Computed values

Task: estimate the AM05 result for Au2Pd6Re (space group C2/m).
Answer: calculated band gap 0.00 eV

Task: estimate the HSEsol result for TaRuPb2O6 (space group P4/mmm) (at a pressure of 5 GPa).
Answer: calculated band gap 0.00 eV

Task: estimate the HSE06+D3(BJ) result for C10H4N2S2 (space group P-1) (at a pressure of 2 GPa).
Answer: calculated band gap 2.25 eV

Q: What does HSEsol give for Ti4CrNbSi2C8 (space group Pm)?
A: The calculated band gap is 0.00 eV.

Q: What does evGW@r²SCAN give for Ga4In2SeS5 (space group Cm) (under +5.4% shear between [010] and [100])?
A: The calculated band gap is 2.47 eV.

Task: estimate the r²SCAN+rVV10 result for Co4MgCa (space group F-43m) (uniaxial strain ∥ [001]: +1.5%).
Answer: calculated band gap 0.00 eV

Q: What does B3LYP give for RbTe (space group Pbam)?
A: The calculated band gap is 2.02 eV.

Q: What does GW (G₀W₀@PBE) give for C40 CrSi2 (space group P6222) (+1% uniaxial strain along [0001], other dimensions held)?
A: The calculated band gap is 0.52 eV.
When unstrained CrSi2 (C40, P6222) is measured, the band gap is 0.35 eV (thermal gap, resistivity and Hall effect).

Task: estimate the PBEsol+DMFT result for Pt3Ni5 (space group I-4m2).
Answer: calculated band gap 0.00 eV

Q: What does DFT-HSE06 give for CoGd6Te2 (space group P-62m) (uniaxial strain ∥ [0001]: -2%) (remark: doubtful)?
A: The calculated band gap is 0.00 eV.

Task: estimate the GW (G₀W₀@r²SCAN) result for C4H12I4N2 (space group P-1) (at a pressure of 3 GPa).
Answer: calculated band gap 3.53 eV

Q: What does DFT (LDA) give for B2AsN (space group R3m)?
A: The calculated band gap is 0.00 eV.

Task: estimate the HSE06+D3 result for Hf2ZrSn2Se10 (space group P-3m1).
Answer: calculated band gap 1.10 eV

Q: What does PBEsol+DMFT give for Ag2Cu4MoTi (space group P-4m2)?
A: The calculated band gap is 0.00 eV.

Task: estimate the DFT-HSE06 result for YBO2Se (space group Cmc21).
Answer: calculated band gap 3.35 eV
As measured, it has a band gap of 3.45 eV (optical).

Task: estimate the DFT-HSE06 result for Rb2KCu3As2 (space group R-3m).
Answer: calculated band gap 2.10 eV

Task: estimate the HSEsol result for VRh (space group Pmma) (on the lattice of TaRh).
Answer: calculated band gap 0.00 eV

Task: estimate the DFT-r2SCAN result for ZrAl2SrO6 (space group R32).
Answer: calculated band gap 3.95 eV

Task: estimate the DFT (LDA) result for YLiCs2I6 (space group Fm-3m) (uniaxial strain ∥ [110]: +2%).
Answer: calculated band gap 2.89 eV

Q: What does r²SCANh give for C18H10Cl2O2S2 (space group P-1) (at a pressure of 1 GPa)?
A: The calculated band gap is 1.94 eV.
In the lab, C18H10Cl2O2S2 (P-1) at ambient pressure shows an optical gap of 2.08 eV (295 K, optical spectroscopy).

Task: estimate the DFT-HSE06 result for ordered Zn0.5Hg0.5Se (space group P21/m).
Answer: calculated band gap 1.19 eV

Q: What does DFT-HSE06 give for Sr2Cu2Cr2TeS5 (space group Pm) (on the lattice of Ba2Cu2Cr2TeS5)?
A: The calculated band gap is 1.06 eV.

Q: What does DFT-HSE06 give for K2SiAsP (space group Ima2) (uniaxial strain ∥ [001]: -0.8%)?
A: The calculated band gap is 1.86 eV.

Q: What does DFT-PBEsol give for Ag2YbLiSb2 (space group P-3m1)?
A: The calculated band gap is 0.00 eV.